DFT results

When h-tungsten(VI) oxide (space group P6/mmm) ((11-20) biaxial strain, ε = -1%) is calculated with DFT (r2SCAN), the volume is 15 A^3/atom. As measured, unstrained WO3 (P6/mmm) has a volume of 14.99 Å³/atom (diffraction).